Computed values

With HSEsol, we obtain for NaBH4 [P42/nmc] a calculated minimum direct energy gap of 7.42 eV.

Experimentally, SbSBr (Pnma) has a band gap of 2.22 eV (SbSI type). Calculations on SbSBr [Pnma] (on the r2SCAN+rVV10 structure) with evGW0 yield a calculated minimum direct energy gap of 2.93 eV.

Measurements on CuGaS2 (I-42d) find a band gap of 2.4 eV (chalcopyrite, direct). Calculations on chalcopyrite copper gallium disulfide (based on the r2SCAN crystal structure) with LAK yield a calculated minimum direct energy gap of 1.58 eV.

With HSE06, we obtain for pyrite-type manganese diselenide [Pa-3] a calculated minimum direct energy gap of 1.99 eV.

In experiments on MgCr2O4 (Fd-3m), the optical gap is 1.95 eV (nanostructure, diffuse reflectance). With BEEF-vdW, we obtain for spinel magnesium chromite a calculated minimum direct energy gap of 1.92 eV.

With r2SCAN0, we obtain for osmium(VIII) oxide (OsO4) [C2/c] a calculated minimum direct energy gap of 6.03 eV.

Calculations on mullite-type PbAlO(BO3) with vdW-DF-cx yield a calculated minimum direct energy gap of 2.91 eV.

Calculations on Rb2TeI6 [Fm-3m] with r2SCANh yield a calculated minimum direct energy gap of 2.26 eV.

With rev-vdW-DF2, we obtain for potassium peroxide (K2O2) [Cmce] a calculated minimum direct energy gap of 2.48 eV.

With HSEsol, we obtain for rock salt cesium fluoride a calculated minimum direct energy gap of 7.39 eV.

Calculations on NaInSe2 [R-3m] with LDA yield a calculated minimum direct energy gap of 1.19 eV.

As measured, ZnMn2O4 (I41/amd) has a band gap of 1.7 eV (spinel, p-type). Calculations on spinel zinc manganite with vdW-DF2 yield a calculated minimum direct energy gap of 1.07 eV.

With revPBE, we obtain for α-beryllium chloride (remark: it relaxed far from the starting structure) a calculated minimum direct energy gap of 6.25 eV.

Calculations on layered LCO (r2SCAN+U relaxed structure) with QSGW yield a calculated minimum direct energy gap of 4.64 eV.

With HSE06 with spin-orbit coupling, we obtain for Bi2CdS4 [C2/m] (lattice parameters and atomic positions from r2SCAN+rVV10) a calculated minimum direct energy gap of 1.69 eV.

Measurements on Nd2Te3 (Th3P4 type, I-43d) find a band gap of 0.6 eV. With mTASK, we obtain for Nd2Te3 [Pnma] (on the r2SCAN+rVV10 structure) (remark: 4f levels left out) a calculated minimum direct energy gap of 0.67 eV.

With r2SCANh, we obtain for tetragonal spinel lithium zinc niobate a calculated minimum direct energy gap of 4.52 eV.

Calculations on calcite-type magnesium carbonate with revTPSS yield a calculated minimum direct energy gap of 5.86 eV.

When Cu2ZnSnSe4 (kesterite, I-4) is measured, the band gap is 1.0 eV (approximate value). Calculations on stannite CZTSe (based on the r2SCAN crystal structure) with LAK yield a calculated minimum direct energy gap of 0.20 eV.

As measured, Li2In2GeSe6 (Cc) has a band gap of 2.3 eV (powder). Calculations on Li2In2GeSe6 [Cc] with r2SCAN0 yield a calculated minimum direct energy gap of 3.15 eV.

Experimentally, PbCu2O2 (C2/c) has a band gap of 1.7 eV (powder, optical measurement). Calculations on PbCu2O2 [C2/c] (based on the r2SCAN crystal structure) with GLLB-SC yield a calculated minimum direct energy gap of 2.52 eV.

Measurements on CsErZnSe3 (Cmcm) find an optical gap of 2.56 eV (for the face normal to the 10.9 Å axis, at an unstated temperature, by optical absorption, on a single crystal). Calculations on CsErZnSe3 [Cmcm] with r2SCANh (remark: 4f levels left out) yield a calculated minimum direct energy gap of 3.25 eV.

With PBE0, we obtain for Ba2ZnV2O8 [P21/c] a calculated minimum direct energy gap of 6.04 eV.

Calculations on CsPbI2Br [Pnma] (lattice parameters and atomic positions from r2SCAN+rVV10) with LAK yield a calculated minimum direct energy gap of 2.32 eV.

Calculations on Bi2WO6 [Pca21] (on the r2SCAN structure) with DD-RSH-CAM with spin-orbit coupling yield a calculated minimum direct energy gap of 3.91 eV.

Calculations on KInS2 [C2/c] (lattice parameters and atomic positions from r2SCAN+rVV10) with G₀W₀@r2SCAN yield a calculated minimum direct energy gap of 3.91 eV.

Calculations on Bi6Cu3S10I [Pnma] with LDA yield a calculated minimum direct energy gap of 0.55 eV.

Measurements on Zn2SiO4 (R-3) find a band gap of 5.4 eV (willemite). With PBE0, we obtain for willemite (zinc silicate) a calculated minimum direct energy gap of 5.53 eV.

Experiment gives Fe2O3 (R-3c) a smallest direct gap of 2.58 eV (corundum, photoelectrochemical spectral response). With RPBE, we obtain for hematite (iron(III) oxide) a calculated minimum direct energy gap of 0.75 eV.

When PtS (P42/mmc) is measured, the band gap is 1.4 eV (powder, diffuse reflectance). With BLYP, we obtain for tetragonal platinum monosulfide a calculated minimum direct energy gap of 0.21 eV.

Experiment gives AgAlS2 (I-42d) a band gap of 3.13 eV (single crystal, room-temperature gap). With HSE06+D3, we obtain for chalcopyrite silver aluminium sulfide a calculated minimum direct energy gap of 3.29 eV.

With PBE, we obtain for CuSO4·5H2O [P-1] a calculated minimum direct energy gap of 1.02 eV.